DFT results

K2PdC2 [P-3m1] / vdW-DF-cx (remark: without LO-TO splitting) / top zone-centre optical mode: 1813 cm⁻¹; vs expt.: highest zone-centre phonon = 1850 cm⁻¹ (powder, Raman)
trigonal SbBP2 [P3m1, no. 156] / PET-MAD-S 1.6 (machine-learned potential) (remark: without LO-TO splitting) / top zone-centre optical mode: 647 cm⁻¹
hexagonal SnCd3Br8 [P-6m2, no. 187] / LDA (remark: without LO-TO splitting) / top zone-centre optical mode: 211 cm⁻¹
MgZnSe2 [P63mc], +3.6% biaxial strain in the (0001) plane / PET-OMat-S+D3(BJ) (machine-learned potential) (remark: without LO-TO splitting) / top zone-centre optical mode: 311 cm⁻¹
cubic BaCl2 [Fm-3m], +1.5% uniaxial strain along [001] / LDA (remark: without LO-TO splitting) / top zone-centre optical mode: 175 cm⁻¹
trigonal Ge5Si [P-3m1, no. 164], (0001) in-plane biaxial strain of -3% / GFN1-xTB (tight binding) (remark: without LO-TO splitting) / top zone-centre optical mode: 348 cm⁻¹
ZrSn3S8 [R-3m], +1.5% biaxial strain in the (0001) plane / PBE (remark: without LO-TO splitting) / top zone-centre optical mode: 314 cm⁻¹
CuPt-type In0.5Ga0.5P / GFN1-xTB (tight binding) (remark: without LO-TO splitting) / top zone-centre optical mode: 344 cm⁻¹; vs expt.: In0.5Ga0.5P (alloy, F-43m): highest zone-centre phonon = 372 cm⁻¹ (infrared transmission)